Cd2V2O7 (P-1): theory against experiment

### Volume
| source | value | notes |
|---|---|---|
| DFT (r2SCAN) | 12.8 Å³/atom | calculated |
| expt. | 12.79 Å³/atom | 296 K, diffraction |